Compound  Symmetry  System  experiment  Method  Result
beta-quartz GeO₂  -  -  GeO2 (rutile, P42/mnm): band gap 4.6 eV (single crystal, spectroscopic ellipsometry)  PBE0@PBE  calculated Eg 5.63 eV
HfZrCN  R3m, no. 160  -  -  MACE-MPA-0 (machine-learned potential)  ΔEf -1.43 eV per atom
SnSSe  P-3m1  -  -  PET-OMat-S+D3(BJ) (machine-learned potential)  bulk modulus 28 GPa
MgGeSn₄O₆  P4mm, no. 99  at a pressure of 1.5 GPa  -  DFT-LDA  hole effective mass (harmonic mean over directions) 1.377 m_0